As2CaGa2 (space group P2/m) was studied in r²SCAN, where its average volume per atom equals 22.9 A^3/atom. Bi5CaTh4 (space group Immm) was studied in r²SCAN, where its average volume per atom equals 34.3 A^3/atom. Within r2SCAN+rVV10, Ba4CuGa3 (space group Pmm2) is found to have an average volume per atom of 32.9 A^3/atom. Within r²SCAN, Cl6Cs2LiTb (space group Fm-3m) is found to have an average volume per atom of 29.0 A^3/atom. AgAsHgO4 (space group Fdd2) was studied in r2SCAN+rVV10, where its average volume per atom equals 13.7 A^3/atom. Li2NbO6Ta (space group R3) was studied in HSE, where its average volume per atom equals 10.5 A^3/atom. When (NH4)2TiF6 (P-3m1) is measured, the volume is 8.39 Å³/atom (diffraction). ammonium fluorotitanate (space group P-3m1) was studied in HSE06+D3, where its average volume per atom equals 8.3 A^3/atom. B2MgO6Zr (space group R-3) was studied in r²SCAN, where its average volume per atom equals 9.9 A^3/atom. Within r²SCAN, CaIrMg4 (space group Cmcm) is found to have an average volume per atom of 23.1 A^3/atom. rubidium pyroselenite (space group P1) was studied in HSE06+D3, where its average volume per atom equals 19.7 A^3/atom. Within r²SCAN, Ge4Sc5 (space group Cmce) is found to have an average volume per atom of 20.0 A^3/atom. Measurements on In2Si2O7 (C2/m) find a volume of 11.89 Å³/atom (300 K, diffraction). Within r²SCAN, In2Si2O7 (space group C2/m) is found to have an average volume per atom of 12.0 A^3/atom. Within r²SCAN, O9Sc4Sr3 (space group R32) is found to have an average volume per atom of 13.7 A^3/atom. NRuV2 (space group P63/mmc) was studied in r²SCAN, where its average volume per atom equals 11.1 A^3/atom. Measurements on AuGaLi2 (F-43m) find a volume of 14.81 Å³/atom (diffraction). Within r²SCAN, AuGaLi2 (space group F-43m) is found to have an average volume per atom of 14.7 A^3/atom. MnNi8Sc3 (space group R3m) was studied in r²SCAN, where its average volume per atom equals 13.1 A^3/atom. Within GGA-PBEsol, CuHf4Pd (space group Cmmm) is found to have an average volume per atom of 18.5 A^3/atom. Experiment gives HfGeO4 (I41/a) a volume of 10.34 Å³/atom (diffraction). hafnium germanate (space group I41/amd) was studied in HSE, where its average volume per atom equals 11.6 A^3/atom. Within r²SCAN, Ag2BeSnTe4 (space group I-4) is found to have an average volume per atom of 30.3 A^3/atom. Cd3Zr5 (space group P4/mmm) was studied in r²SCAN, where its average volume per atom equals 22.1 A^3/atom. Within r²SCAN, AgCuHgSe4Si (space group I-4) is found to have an average volume per atom of 24.1 A^3/atom. Within r²SCAN, HfZrTi2P2 (space group I4mm) is found to have an average volume per atom of 16.2 A^3/atom. Within r²SCAN, Zr4CuP (space group P4/mcc) is found to have an average volume per atom of 18.9 A^3/atom. Cr2Se4Ti (space group C2/m) was studied in r²SCAN, where its average volume per atom equals 20.3 A^3/atom. Within r2SCAN+rVV10, Nd4SbTe3 (space group Cmmm) is found to have an average volume per atom of 31.9 A^3/atom. Within r²SCAN, Co2Si3 (space group P-4c2) is found to have an average volume per atom of 11.9 A^3/atom. Within r²SCAN, As2Pd3Sr (space group C2/m) is found to have an average volume per atom of 18.8 A^3/atom. BaSe3Y2 (space group P-3m1) was studied in r²SCAN, where its average volume per atom equals 27.2 A^3/atom. Within HSE, Mo3Nd2O12 (space group C2/c) is found to have an average volume per atom of 14.7 A^3/atom. Ca3Pb2Ga2SiO12 (space group I41/acd) was studied in HSE, where its average volume per atom equals 12.7 A^3/atom. Al5Hf4 (space group I4/mmm) was studied in r²SCAN, where its average volume per atom equals 18.4 A^3/atom. CdPb3Tm2 (space group Cmmm) was studied in r²SCAN, where its average volume per atom equals 26.3 A^3/atom.